Calculated properties

Q: What does r²SCAN give for Sn2Cu4Sr (space group #140) (under biaxial strain of +1.2% in the (001) plane)?
A: The lattice constant a is 8.281 Å, the lattice constant c is 7.691 Å, the density is 7.295 g/cm³, the mean distance to the nearest neighbour is 2.634 Å, the shortest distance from Sn to its first shell of neighbours is 2.637 Å and the longest distance from Sn to its first shell of neighbours is 2.754 Å.
As measured, unstrained Sn2Cu4Sr (I4/mcm) has a = 8.176, c = 7.799 Å (single crystal, diffraction).

Q: What does PBEsol give for Mn2Cu9Sb (space group P4/mmm) (at 3 GPa)?
A: The lattice constant a is 3.739 Å, the lattice constant c is 10.71 Å, the density is 8.910 g/cm³, the mean distance to the nearest neighbour is 2.545 Å, the shortest distance from Mn to its first shell of neighbours is 2.521 Å and the longest distance from Mn to its first shell of neighbours is 2.644 Å.

Task: estimate the HSE06+D3 result for C16H4Cl4N4 (space group P-1) (at 6 GPa).
Answer: lattice constant a 5.403 Å, lattice constant b 6.076 Å, lattice constant c 9.230 Å, density 2.279 g/cm³, mean distance to the nearest neighbour 1.308 Å and shortest distance from H to its first shell of neighbours 1.076 Å

Q: What does r²SCAN give for Al3NiRu2 (space group #123) (+0.8% [001] uniaxial strain)?
A: The lattice constant a is 2.969 Å, the lattice constant c is 8.751 Å, the density is 7.356 g/cm³, the mean distance to the nearest neighbour is 2.543 Å, the shortest distance from Al to its first shell of neighbours is 2.530 Å and the longest distance from Al to its first shell of neighbours is 2.969 Å.

Task: estimate the r²SCAN result for MgCdZnHgTe4 (space group Pmm2) (-1% uniaxial strain along [010]).
Answer: lattice constant a 4.529 Å, lattice constant b 4.497 Å, lattice constant c 12.99 Å, density 5.732 g/cm³, mean distance to the nearest neighbour 2.759 Å and shortest distance from Te to its first shell of neighbours 2.680 Å

Q: What does PBEsol give for BiNiPd6 (space group #123) (+2% [001] uniaxial strain)?
A: The lattice constant a is 3.942 Å, the lattice constant c is 7.855 Å, the density is 12.33 g/cm³, the mean distance to the nearest neighbour is 2.709 Å, the shortest distance from Pd to its first shell of neighbours is 2.683 Å and the longest distance from Pd to its first shell of neighbours is 2.885 Å.

Task: estimate the r²SCAN result for Ga2CoHf6 (space group #189) (under 8 GPa pressure).
Answer: lattice constant a 7.575 Å, lattice constant c 3.249 Å, density 13.06 g/cm³, mean distance to the nearest neighbour 2.681 Å, shortest distance from Co to its first shell of neighbours 2.502 Å and longest distance from Co to its first shell of neighbours 2.502 Å

Task: estimate the HSE06 result for Sr2Ca2SiGe (space group Imma).
Answer: lattice constant a 6.997 Å, lattice constant b 6.997 Å, lattice constant c 15.55 Å, density 3.107 g/cm³, mean distance to the nearest neighbour 3.078 Å and shortest distance from Ge to its first shell of neighbours 3.054 Å

Q: What does r²SCAN give for Ni4AgPdSn8 (space group C2/m) (-3% biaxial strain in the (001) plane)?
A: The lattice constant a is 17.44 Å, the lattice constant b is 4.057 Å, the lattice constant c is 7.503 Å, the density is 8.811 g/cm³, the mean distance to the nearest neighbour is 2.587 Å and the shortest distance from Ag to its first shell of neighbours is 2.573 Å.

Q: What does rev-vdW-DF2 give for Ti3VS3Se5 (space group P3m1) (+3% uniaxial strain along [1-100])?
A: The lattice constant a is 3.453 Å, the lattice constant c is 24.36 Å, the density is 4.615 g/cm³, the mean distance to the nearest neighbour is 2.500 Å, the shortest distance from V to its first shell of neighbours is 2.415 Å and the longest distance from V to its first shell of neighbours is 2.453 Å.

Q: What does r2SCAN+D3(BJ) give for C8H10N2O6 (space group #1) (-1.2% [100] uniaxial strain)?
A: The lattice constant a is 4.773 Å, the lattice constant b is 5.339 Å, the lattice constant c is 9.468 Å, the density is 1.647 g/cm³, the mean distance to the nearest neighbour is 1.101 Å and the shortest distance from H to its first shell of neighbours is 0.980 Å.
Experimentally, C8H10N2O6 (P1) has a = 4.918, b = 5.49, c = 9.532 Å (293 K, X-ray diffraction, on the paper's own axes).

Task: estimate the r²SCAN result for Pd4Ti3 (space group #139).
Answer: lattice constant a 3.242 Å, lattice constant c 20.67 Å, density 8.704 g/cm³ and mean distance to the nearest neighbour 2.632 Å

Q: What does r²SCAN give for Sn4C2TeSe (space group P-6m2)?
A: The lattice constant a is 3.745 Å, the lattice constant c is 13.39 Å, the density is 7.205 g/cm³ and the mean distance to the nearest neighbour is 2.629 Å.

Task: estimate the r²SCAN result for CaNi2Pd2Ga6 (space group Amm2).
Answer: lattice constant a 3.906 Å, lattice constant b 7.140 Å, lattice constant c 12.43 Å, density 7.558 g/cm³ and mean distance to the nearest neighbour 2.525 Å

Task: estimate the HSE06 result for BiScO4 (space group #65).
Answer: lattice constant a 6.720 Å, lattice constant b 6.988 Å, lattice constant c 3.271 Å, density 6.874 g/cm³, mean distance to the nearest neighbour 2.080 Å and shortest distance from O to its first shell of neighbours 2.045 Å

Q: What does r²SCAN give for PtSbS (space group #198)?
A: The lattice constant a is 6.245 Å, the density is 9.514 g/cm³ and the mean distance to the nearest neighbour is 2.543 Å.
When it is measured, a = 6.174 Å (ullmannite-type cubic, 300 K, powder X-ray diffraction).

Q: What does HSE06 give for SrZrTeO6 (space group P312)?
A: The lattice constant a is 5.399 Å, the lattice constant c is 5.302 Å, the density is 4.993 g/cm³, the mean distance to the nearest neighbour is 2.013 Å, the shortest distance from O to its first shell of neighbours is 1.921 Å and the longest distance from O to its first shell of neighbours is 2.098 Å.

Task: estimate the r2SCAN+rVV10 result for C5H10N2NiO8 (space group #2).
Answer: lattice constant a 6.035 Å, lattice constant b 7.563 Å, lattice constant c 10.68 Å, density 2.006 g/cm³, mean distance to the nearest neighbour 1.137 Å and shortest distance from Ni to its first shell of neighbours 2.009 Å
Experimentally, it has a = 6.109, b = 7.691, c = 10.741 Å (single crystal, 200 K, single-crystal X-ray diffraction, on the paper's own axes).

Task: estimate the HSE06 result for SnAg2S2Te (space group #36) (+0.5% [100] uniaxial strain).
Answer: lattice constant a 12.57 Å, lattice constant b 7.414 Å, lattice constant c 7.102 Å, density 5.280 g/cm³, mean distance to the nearest neighbour 2.509 Å and shortest distance from S to its first shell of neighbours 2.379 Å

Q: What does r²SCAN give for NbS (space group #187) (-0.75% [1-100] uniaxial strain)?
A: The lattice constant a is 3.284 Å, the lattice constant c is 3.319 Å, the density is 6.663 g/cm³, the mean distance to the nearest neighbour is 2.520 Å, the shortest distance from S to its first shell of neighbours is 2.520 Å and the longest distance from S to its first shell of neighbours is 2.525 Å.
Experimentally, unstrained NbS (WC type, P-6m2) has a = 3.32, c = 3.23 Å (S-poor, in equilibrium with Nb, X-ray powder diffraction).

Task: estimate the r²SCAN result for GaZnLa (space group #194).
Answer: lattice constant a 4.489 Å, lattice constant c 8.069 Å, density 6.463 g/cm³ and mean distance to the nearest neighbour 2.822 Å

Task: estimate the PBEsol result for Ni4PtFe3 (space group #47) (+0.5% [100] uniaxial strain).
Answer: lattice constant a 2.567 Å, lattice constant b 5.037 Å, lattice constant c 7.085 Å, density 10.83 g/cm³, mean distance to the nearest neighbour 2.486 Å and shortest distance from Ni to its first shell of neighbours 2.472 Å

Q: What does r2SCAN+D3(BJ) give for ReTa3S6Se2 (space group #44) (under biaxial strain of +3% in the (010) plane)?
A: The lattice constant a is 3.392 Å, the lattice constant b is 24.60 Å, the lattice constant c is 5.871 Å, the density is 7.317 g/cm³, the mean distance to the nearest neighbour is 2.476 Å and the shortest distance from Ta to its first shell of neighbours is 2.467 Å.

Q: What does r²SCAN give for NbP2 (space group #12) (under biaxial strain of -3% in the (010) plane)?
A: The lattice constant a is 8.605 Å, the lattice constant b is 3.364 Å, the lattice constant c is 7.331 Å, the density is 5.544 g/cm³, the mean distance to the nearest neighbour is 2.404 Å and the shortest distance from Nb to its first shell of neighbours is 2.524 Å.
In experiments on unstrained NbP2 (C2/m), the density is 5.392 g/cm³ (X-ray).